Computed values

crystal; symmetry; case; method; remark; result; observed
α-SnS; Pnma; nanosheet, 5-layer stack; HSE06@PBE; -; E_vac − E_VBM 4.7 eV; SnS (Pnma): ionisation energy = 4.71 eV (single crystal, 300 K, XPS)
2H-MoTe2; P63/mmc; nanosheet, 3-layer stack; rev-vdW-DF2; -; E_vac − E_CBM 4.1 eV; MoTe2 (P63/mmc): electron affinity = 4.14 eV (film, 5.6 nm, UPS valence edge combined with the Tauc gap)
TaMoN (tantalum molybdenum nitride); P4/nmm; C incorporated on the N sublattice (C_N), substituted fraction x = 1/8; GGA-PBE; -; energy of substitution 0.9 eV; -
ordered Ga0.75Al0.25As0.5P0.5(0 1 0); Cm; film thickness 7.9 Å; r2SCAN meta-GGA; -; "mean nearest-neighbour (NN) spacing 2.359 Å; geometric slab thickness excluding atomic radii 6.478 Å; separation of the closest pair of atoms 2.319 Å"; -
ordered Ge2.5Si0.5N4; F-43m; C incorporated on the N sublattice (C_N) (next to 4 Ge), 3.12% C doping; DFT-LDA; -; "total magnetization of the cell 1 μB; largest atomic spin magnetic moment 0.380 μB"; -
4H-Ag; -; -; AM05; doubtful; average DOS within approximately ±0.4 eV of the Fermi level 0.266 states/eV per atom; -
monoclinic KH2N; P21/m; -; r2SCAN meta-GGA; doubtful; orientationally averaged effective hole mass (harmonic average) 1.519 m₀; -
Janus SnSSe; P3m1; -; PBE+rVV10L; -; computed minimum direct band gap 1.210 eV; -
ordered PtSe0.5S0.5Te; -; nanosheet; GLLB-SC; -; electron band mass 1.41 m₀; -
ordered Cd0.4Hg0.6Se0.4Te0.6; Imm2; -; MACE-MPA-0 (machine-learned potential); without LO-TO splitting; highest Γ-point phonon frequency 164 1/cm; -
ordered Hf0.5Zr0.5SeTe; P-3m1; Ti incorporated on the Hf sublattice (Ti_Hf), substituted fraction x = 1/4; rev-vdW-DF2; -; energy of substitution 0.3 eV; -
MnFe intermetallic; P4/mmm; (1 0 1) surface, film thickness 9.9 Å; GGA-PBEsol; doubtful; surface energy γ 3.1 J/m2; -
Mg2Sr2Ba2P3Cl3; Cm; -; r2SCAN meta-GGA; -; orientationally averaged effective hole mass (harmonic average) 0.748 m₀; -
Cd3SeTe2(1 0 0); Imm2; film thickness 4.5 Å; GGA-PBEsol; -; computed minimum direct band gap 1.959 eV; -
VSnSe4; P2/m; sheet, 1 layer; vdW-DF-cx; -; electron work function 5.4 eV; -
Si3C; R-3m; -; TPSS; -; average DOS within approximately ±0.4 eV of the Fermi level 0.149 states/eV per atom; -
WTiGe2Si2(1 1 0); F222; film thickness 8.2 Å; AM05; -; electron work function 4.2 eV; -
NbSSe; P-3m1; -; PBE+D3(BJ); -; heat of formation -1.0 eV per atom; -
Zr3Ga2; P4/mbm; Si substituting for Ga, 1 in 12; GGA-PBEsol; -; "a-axis length 7.264 Å; unit-cell edge length c 3.652 Å; mean dopant-site bond length (CN = 9) 2.771 Å; lattice volume change on a per-atom basis -0.552 %"; -
beta-Si3N4(0001); -; film thickness 5.9 Å; GGA-PBEsol; -; E_vac − E_VBM 6.2 eV; -
SnGeBi4Te8; C2/m; sheet, 2 layers; DFT-LDA; -; computed E_gap 0.6 eV; -
YRu3B2 (yttrium ruthenium boride); P6/mmm; -; r2SCAN meta-GGA; -; "a-axis length 5.479 Å; unit-cell edge length c 3.023 Å"; a = 5.471 Å (hexagonal CeCo3B2 type)
Cu2Sb-type AlMnGe; P4/nmm; -; GGA-PBEsol; -; total magnetic moment per atom 0.6 Bohr magnetons per atom; saturation moment per atom = 0.567 μB (Cu2Sb type)
HfN; P63/mmc; neutral N interstitial, 36-atom cell; SCAN; -; average DOS within approximately ±0.4 eV of the Fermi level 0.210 states/eV per atom; -
Cu5Al intermetallic; P2/m; -; GGA-PBE; -; heat of formation -0.1 eV per atom; -
ordered Mg0.5Zn0.5O(0 1 0); Cm; film thickness 5.0 Å; optB88-vdW; -; E_vac − E_VBM 5.5 eV; -
PbS; P63mc; (11-20) surface, 8.2 Å film; r2SCAN meta-GGA; -; "mean nearest-neighbour (NN) spacing 2.680 Å; geometric slab thickness excluding atomic radii 6.194 Å; separation of the closest pair of atoms 2.651 Å"; -
Cu3VSe4 (copper vanadium selenide); P-43m; Te incorporated on the Se sublattice (Te_Se), substituted fraction x = 1/16; MACE-MPA-0 (machine-learned potential); -; energy of substitution 0.5 eV; -
WNi intermetallic; P4/mmm; (1 1 0) surface, film thickness 7.5 Å; DFT-LDA; doubtful: it includes the strain energy of another functional's geometry; surface energy γ 3.2 J/m2; -
TiWSe4 (titanium tungsten selenide); P-6m2; -; PBE+D3(BJ); -; computed E_gap 0.0 eV; -
HfO2; P42/nmc; (100) surface, 3.5 Å film; PET-OMat-S (machine-learned potential); -; surface energy γ 0.9 J/m2; -
chalcopyrite InCuSe2(1 1 0); I-42d; film thickness 4.1 Å; DFT-LDA; doubtful: it includes the strain energy of another functional's geometry; surface energy γ 0.5 J/m2; -